We ran DFT (PBEsol) on B₂Co₃Ni (Cmmm) and found that its a-axis length is 4.168 Å, its lattice constant b is 6.965 Å and its c is 6.948 Å.

When the Ni(Co) defect in As₂Co₂Cs (I4/mmm) (1 in 10) is calculated with DFT (PBEsol), the D(E) averaged from about 0.4 eV below to about 0.4 eV above EF is 0.614 states/eV per atom.

We ran DFT (PBE) on the (100) surface of HfNb2C3 (C2/m) (4.8 Å film) and found that its avg. NN distance rNN is 2.188 Å, its z_max − z_min of the slab's atomic positions is 3.139 Å and its shortest interatomic distance d_min is 2.144 Å.

We ran DFT (PBE) on the (001) face of Fe₃Ni₂ (C2/m) (16.5 Å film) and found that its D(E) averaged from about 0.2 eV below to about 0.2 eV above EF is 0.908 states/eV per atom, its spin polarization ratio near the Fermi energy is -56.21 % and its maximum site-projected spin moment is 2.740 μB.

When FeSe (P4/nmm) is measured, the work function is 5.05 eV (on the (001) face, by laser photoemission, on a cleaved crystal). We ran rev-vdW-DF2 on an ultrathin sheet of ferrous selenide (FeSe) (P4/nmm) (1 layer) (remark: doubtful) and found that its electron work function is 4.53 eV.

When the (111) surface of antifluorite Li2Se (Fm-3m) (13.7 Å film) is calculated with PBEsol+D3, the EA is 1.04 eV.

We ran DFT (PBE) on the (112̄0) face of B₂NP (P3m1) (4.3 Å film) (remark: doubtful: it includes the strain energy of another functional's geometry) and found that its γ_surf is 0.42 J m-2.

When the (112̄0) face of ordered Cd₀.₅Mg₀.₅Te (P3m1) (9.1 Å film) is calculated with DFT-LDA, the VBM depth below vacuum is 5.82 eV.

We ran r2SCAN meta-GGA on In substituting for As in Sr2CuAsO6 (Fm-3m) (1 in 4) (remark: doubtful: it includes the strain energy of another functional's geometry) and found that its substitution energy is 1.99 eV.

We ran DFT (PBEsol) on the (010) face of HfPdSi (Pnma) (7.7 Å film) and found that its γ_surf is 2.55 J m-2.

We ran PET-OMAD-S (machine-learned potential) on TiW₂ (Cmmm) and found that its cell volume per atom is 15.6 A^3/atom.

We ran PET-OMat-S (machine-learned potential) on a neutral H interstitial in wurtzite GaN (P63mc) (under +2% of biaxial strain in the (0001) plane, 36-atom cell, Ga-rich) and found that its energy of formation is 1.45 eV.